DFT results

r²SCAN and r²SCAN+rVV10 predicts that rhombohedral molybdenum disulphide has a clamped-ion dielectric permittivity ε(∞) of 11.9, an ε_ionic of 0.09, a refraction index of 3.44, a Δn of 1.418, a reflectivity below the band gap of 0.302 and an electronic polarisability of 10.1 Å³ per formula unit. In the lab, MoS2 (R3m) shows a refractive index of 4.12 (3-layer polytype, at 1520 nm, in the basal plane, s-SNOM imaging of waveguide modes). In the lab, MoS2 (2H, P63/mmc) shows an electronic permittivity of 15.2 (in the basal plane, infrared reflectivity). In the lab, MoS2 (layered, uniaxial, P63/mmc) shows a size of the birefringence of 1.34 (at 1550 nm, optically negative, spectroscopic ellipsometry). HSE06 gives double perovskite Ba2EuNbO6 (Fm-3m, no. 225) a clamped-ion dielectric permittivity ε(∞) of 4.29, a refraction index of 2.07, a Δn of 0.000, a reflectivity below the band gap of 0.122 and an electronic polarisability of 19.4 Å³ per formula unit. r2SCAN gives LiCa4B3N6 (Im-3m, no. 229) a clamped-ion dielectric permittivity ε(∞) of 4.09, an ε_ionic of 9.43, a refraction index of 2.02, a Δn of 0.000, a reflectivity below the band gap of 0.114 and an electronic polarisability of 21.5 Å³ per formula unit. HSE06 predicts that Ba3Te2O9 (P63/mmc, no. 194) has a clamped-ion dielectric permittivity ε(∞) of 3.45, a refraction index of 1.86, a Δn of 0.021, a reflectivity below the band gap of 0.090 and an electronic polarisability of 23.1 Å³ per formula unit. r²SCAN and r²SCAN+rVV10 predicts that Sr6P3N (R-3, no. 148) has a clamped-ion dielectric permittivity ε(∞) of 5.98, an ε_ionic of 6.15, a refraction index of 2.44, a Δn of 0.028, a reflectivity below the band gap of 0.176 and an electronic polarisability of 46.5 Å³ per formula unit. r²SCAN and r²SCAN+rVV10 predicts that Ba6N2Te3 (R-3c, no. 167) has a clamped-ion dielectric permittivity ε(∞) of 6.22, an ε_ionic of 13.9, a refraction index of 2.49, a Δn of 0.025, a reflectivity below the band gap of 0.183 and an electronic polarisability of 56.3 Å³ per formula unit. r2SCAN gives CuGaOS (P21/c, no. 14) (remark: has imaginary modes) a clamped-ion dielectric permittivity ε(∞) of 6.23, a refraction index of 2.50, a Δn of 0.106, a reflectivity below the band gap of 0.183, an electronic polarisability of 10.2 Å³ per formula unit and a highest polar longitudinal optical phonon frequency of 696 cm^-1. r²SCAN and r²SCAN+rVV10 predicts that Bi3InS6 (R3m) has a clamped-ion dielectric permittivity ε(∞) of 10.5, an ε_ionic of 33.8, a refraction index of 3.23, a Δn of 0.721, a reflectivity below the band gap of 0.278 and an electronic polarisability of 45.7 Å³ per formula unit.